First-principles data

Q: What does DFT (PBEsol) give for orthorhombic magnesium chromate(VI) (MgCrO<sub>4</sub>) in Cmcm, #63 (+1% uniaxial strain along [001])?
A: The volume is 12.2 Å³/atom.
Experimentally, unstrained MgCrO4 (Cmcm) has a volume of 11.78 Å³/atom (diffraction).

Task: estimate the PET-OMat-S (machine-learned potential) result for cubic Ag1 Re1 in Pm-3m, #221.
Answer: volume 15.8 Å³/atom

Q: What does SevenNet-0 (machine-learned potential) give for trigonal Al3 As1 P2 in P3m1, #156 (-0.75% uniaxial strain along [0001])?
A: The volume is 21.6 Å³/atom.

Task: estimate the DFT (PBEsol) result for tetragonal Ge1 O6 Pb1 Ti2 in P4/mmm, #123 (at 10 GPa).
Answer: volume 11.2 Å³/atom

Q: What does SevenNet-l3i5 (machine-learned potential) give for rhombohedral copper antimony diselenide (CuSbSe<sub>2</sub>) in R3m, #160?
A: The volume is 26.9 Å³/atom.

Task: estimate the DFT (PBEsol) result for monoclinic Al1 N5 Sc3 Y1 in Cm, #8.
Answer: volume 11.3 Å³/atom

Q: What does PET-OMAD-S (machine-learned potential) give for orthorhombic Hf1 O6 Si2 in C222, #21?
A: The volume is 16.9 Å³/atom.

Q: What does DFT (PBE) give for beta-SrCN2 in R-3m?
A: The volume is 17.6 Å³/atom.
As measured, it has a volume of 17.12 Å³/atom (293 K, diffraction).